First-principles data

r2SCAN+rVV10 run on Ba2P7I (P2_1/m) finished: theoretical band-gap energy = 1.84 eV
rev-vdW-DF2 run on SbTeI (C2/m) finished: enthalpy of formation = -0.23 eV atom⁻¹ [measured: formation enthalpy = -55.9 kJ/mol (at 298 K, by electromotive force measurements)]
r2SCAN+rVV10 run on K2Pb(OH)6 (R-3) finished: enthalpy of formation = -1.31 eV atom⁻¹
r2SCAN+rVV10 run on CaPbCu2Te3 (Pnma) finished: enthalpy of formation = -0.61 eV atom⁻¹